First-principles data

crystal; space group; case; method; remark; calculated band gap [eV]; measured
VSn4S8Se2; P3m1, #156; -; HSE06 hybrid DFT; doubtful; 0.7; -
La2FeTe; R-3m, #166; -; r2SCAN meta-GGA; -; 0.0; -
La2RhNiB2N2; P-4m2, #115; -; BLYP; -; 0.0; -
Co2Ga3; P-3m1, #164; -; rev-vdW-DF2; -; 0.0; -
ScHfSb; P4/nmm, #129; -; HSEsol; -; 0.0; -
NbMo2S3Se3; P3m1, #156; uniaxial strain ∥ [1-100]: -1%; HSE06+D3(BJ); -; 0.0; -
InBNP; C2/m, #12; -; HSE06 hybrid DFT; -; 1.8; -
Cu6InSn; P-6m2; -; optPBE-vdW; -; 0.0; -
W3MoCu2Co10; P4/mmm, #123; -; MVS; -; 0.0; -
CaYCo2Ga; Imm2, #44; -; HISS; doubtful: it relaxed to a cell whose proportions differ from the given one's by over 8%; 0.0; -
SnZnS2; P3m1; -; HSE06+D3(BJ); -; 0.4; -
AgSbSe; Pnma; +1.6% uniaxial strain along [001], other dimensions held; HSE06 hybrid DFT; -; 0.7; -
Au3Sn; Pmmn; -; HSE06 hybrid DFT; -; 0.0; -
Sc6TeSe; Amm2; +2% biaxial strain in the (001) plane; HISS+SOC; -; 0.0; -
Al3B4P5As2; Imm2; -; HSE06 hybrid DFT; -; 0.6; -
Ti2HgBr4; C2/m; -; DFT-LDA; -; 0.1; -
Zr6NiGa2; P-62m, #189; -; r2SCAN meta-GGA; -; 0.0; -
Pt3PdFe4; P4mm; -; HSE06 hybrid DFT; -; 0.0; -
hexagonal Ni3In; -; pressure: 12 GPa; DFT-LDA; -; 0.0; Ni3In (P63/mmc) at ambient pressure: band gap 0 eV (a metal, no gap)
Pb2ScBiSn2O9; Cmmm; on the lattice of Ba2ScBiSn2O9; HSE06 hybrid DFT; -; 3.1; -
BiNbO4; C2/c; +1.5% biaxial strain in the (010) plane; TM; -; 2.7; unstrained BiNbO4 (phase not stated): band gap 3.5 eV
stannite-type Cu2HgSnSe4; -; -; r2SCAN+D3(BJ); -; 0.0; band gap 0.17 eV (stannite, 300 K, direct)
NbW3S4Se4; Imm2; +1% uniaxial strain along [001]; HSEsol; -; 0.0; -
BaAu2SiSe4; I222, #23; -; LAK; -; 1.5; -